{"formula": "In2SnTe", "sg": "I-42d", "xc": "hybrid DFT (HSE06)", "calculated minimum direct energy gap [eV]": 0.34, "calculated electronic band gap Eg with SOC included [eV]": 0.14}
{"formula": "digallium pentatelluride", "sg": "C2/m", "xc": "hybrid DFT (HSE06)", "calculated minimum direct energy gap [eV]": 1.23, "calculated electronic band gap Eg with SOC included [eV]": 0.80, "experiment": "Ga2Te5 (I4/m): smallest direct gap = 1.36 eV (film, optical absorption corrected for scattering)"}
{"formula": "Ba₇B₄S₁₃", "sg": "C2/c", "xc": "hybrid DFT (HSE06)", "calculated minimum direct energy gap [eV]": 3.41, "calculated electronic band gap Eg with SOC included [eV]": 3.38}
{"formula": "CrO₅P", "sg": "P4/n", "xc": "r2SCAN+U+rVV10", "calculated minimum direct energy gap [eV]": 1.85}
{"formula": "Cd2AuGaSe2S2", "sg": "Cm", "xc": "r2SCAN+rVV10", "calculated minimum direct energy gap [eV]": 0.16}
{"formula": "VPa₂S₆", "sg": "P2₁/c", "xc": "r2SCAN+rVV10", "calculated minimum direct energy gap [eV]": 0.29}
{"formula": "ilmenite-type SnTiO₃", "sg": "R3̄", "xc": "hybrid DFT (HSE06)", "calculated minimum direct energy gap [eV]": 2.35}
{"formula": "BaBiS2F", "sg": "P4/nmm", "xc": "HSE06+D3", "calculated minimum direct energy gap [eV]": 1.27, "calculated electronic band gap Eg with SOC included [eV]": 0.76, "crystal density [g/cm^3]": 6.03, "energy relative to competing phases [meV atom⁻¹]": 38}